Computed values

Crystal  Symmetry  System  Functional  Remark  Result  experiment
PbCdBr2I2  C2/m, #12  +2.25% shear strain between [010] and [001]  r2SCAN+D3(BJ)  -  strain energy 0.677 meV atom⁻¹; shearing stress 0.267 GPa  -
Ba3AsBr3  Pm-3m, #221  -  optB88-vdW  -  bulk modulus 33 GPa  -
ZnGeAs2  R3m, #160  on the lattice of ZnSnAs2  PBEsol  doubtful  300 K lattice-scattering resistivity in the basal plane 58.31 micro-ohm cm; phonon-limited resistivity along the c axis at 300 K 90.82 micro-ohm cm; total EPC strength λ 0.239; average distance an electron travels between collisions at 300 K 9.544 nm  -
NbPt  Amm2  +1% uniaxial strain along [001]  LDA  -  average volume per atom 15.9 Å³ per atom  -
HfZrNiS4  Cm, #8  +2% biaxial strain in the (001) plane, other dimensions held  HISS  -  theoretical smallest direct gap 1.317 eV; strain energy 8.306 meV atom⁻¹; average in-plane normal stress (+ tensile, − compressive) 3.284 GPa  -
CoNiAgIr  Pmm2, #25  on the lattice of CoNiAgCu  HSE06  -  net magnetization 0.97 μB per atom  -
CdZn2PBr3  Pm, #6  -  r²SCAN  -  min. optical phonon freq. at Γ (imag. as negative) 38.09 cm⁻¹; average electronic part of the relative permittivity 4.543; directionally averaged long-wavelength refractive index 2.131  -
SrAg2Se2  P-3m1, #164  -  HSE06  -  theoretical bandgap energy 1.46 eV  -
Zn5S2SeTe2  R3m, #160  -  r2SCAN+D3(BJ)-ATM  -  theoretical smallest direct gap 0.883 eV  -
BaLa2Ru  R3m  -  BLYP  doubtful: it includes the strain energy of another functional's geometry  heat of formation -0.29 eV per atom  -
VS2  R3m, #160  -  rVV10  -  average volume per atom 17.8 Å³ per atom  -
Rb4Au4Se2TeS  Imm2, #44  at 6 GPa  r2SCAN0  -  theoretical bandgap energy 3.37 eV  -
NiSiO3  R-3  -1.5% uniaxial strain along [0001]  r²SCAN  -  average volume per atom 8.6 Å³ per atom  -
Rb4Li2BiSb  Amm2, #38  -  HSE06  -  theoretical bandgap energy 1.04 eV  -
SnI2  P3m1, #156  +2.25% shear strain between [0001] and [1-100]  HSE06  -  theoretical smallest direct gap 2.325 eV  SnI2 (layered 2H-PbI2 type (1T) monolayer, P-3m1): band gap = 2.9 eV (monolayer, film, scanning tunnelling spectroscopy)
BeZn3SeS3  Pmm2, #25  -  r2SCAN+D3(BJ)  -  highest Gamma-point phonon wavenumber of the calculated cell 532.0 cm⁻¹  -